Calculations on niobium ruthenium zinc boride (Nb₂Ru₅ZnB₂) [P4/mbm, No. 127] with r2SCAN meta-GGA yield a volume per atom of 12.7 Å³ per atom.
With r2SCAN+U, we obtain for GaUBr5 [C2/c] a volume per atom of 38.7 Å³ per atom.
With r2SCAN+rVV10, we obtain for francium potassium tantalum telluride (FrK₂TaTe₄) [I4̄2m, No. 121] a volume per atom of 41.7 Å³ per atom.
With r2SCAN+rVV10, we obtain for C₃₂H₃₂ClN₄O₄Ru₂ [I4̄, No. 82] a volume per atom of 9.6 Å³ per atom.
With r2SCAN+rVV10, we obtain for SrCa2MgBr8 [P2/m] a volume per atom of 31.6 Å³ per atom.
Calculations on La₂PH₂I [P3̄m1, No. 164] with r2SCAN meta-GGA yield a volume per atom of 21.6 Å³ per atom.
Calculations on calcium nickel silicide (CaNi₂Si₃) [Cmcm, No. 63] with r2SCAN meta-GGA yield a volume per atom of 14.7 Å³ per atom.
Calculations on Ta3C2 [P-3m1] with r2SCAN meta-GGA yield a volume per atom of 12.8 Å³ per atom.
With r2SCAN meta-GGA, we obtain for intermetallic MnCo₃Al₂ [P3̄m1, No. 164] a volume per atom of 11.4 Å³ per atom.
With r2SCAN meta-GGA, we obtain for Rb2BiPuO6 [Fm-3m] a volume per atom of 16.4 Å³ per atom.
Calculations on La2(C3H2O6)3·6H2O [R32] with r2SCAN+rVV10 yield a volume per atom of 10.8 Å³ per atom.
Calculations on yttrium manganese cobalt boride (YMnCoB₂) [I4̄m2, No. 119] with r2SCAN meta-GGA yield a volume per atom of 12.1 Å³ per atom.
Calculations on CsTlPaCl6 [P-31c] with r2SCAN+rVV10 yield a volume per atom of 34.8 Å³ per atom.
Calculations on intermetallic CaPtZn [P6₃/mmc, No. 194] with r2SCAN meta-GGA yield a volume per atom of 20.7 Å³ per atom.
With r2SCAN meta-GGA, we obtain for intermetallic La₂Ni₃ [Cmce, No. 64] a volume per atom of 18.9 Å³ per atom. When it is measured, the volume is 19.68 Å³/atom (diffraction).
With r2SCAN+U, we obtain for potassium barium vanadium fluoride (KBa₂V₂F₁₁) [C2/m, No. 12] a volume per atom of 16.8 Å³ per atom.
Calculations on NaPr₄N₂I₇ [Pna2₁, No. 33] with r2SCAN+rVV10 yield a volume per atom of 32.9 Å³ per atom.
Calculations on In₃(BF₄)F₂ [Cmcm, No. 63] with r2SCAN+rVV10 yield a volume per atom of 18.6 Å³ per atom.
With r2SCAN+rVV10, we obtain for silver thorium bromide (Ag₃ThBr₈) [R3̄m, No. 166] a volume per atom of 29.6 Å³ per atom.
Calculations on Cd3(TeO3)2Br2 [C2/m] with r2SCAN+rVV10 yield a volume per atom of 19.2 Å³ per atom.
Calculations on ruthenium rhodium antimonide (RuRhSb₆) [C2/m, No. 12] with r2SCAN+rVV10 yield a volume per atom of 25.0 Å³ per atom.
With r2SCAN meta-GGA, we obtain for intermetallic NiPt₅ [C2/m, No. 12] a volume per atom of 14.8 Å³ per atom.
Calculations on barium platinum gold sulfide (Ba₆PtAu₂S) [R3, No. 146] with r2SCAN meta-GGA yield a volume per atom of 41.8 Å³ per atom.
Calculations on thallium aluminum chromium sulfide (Tl₂AlCr₂S₆) [C2/m, No. 12] with r2SCAN meta-GGA yield a volume per atom of 21.4 Å³ per atom.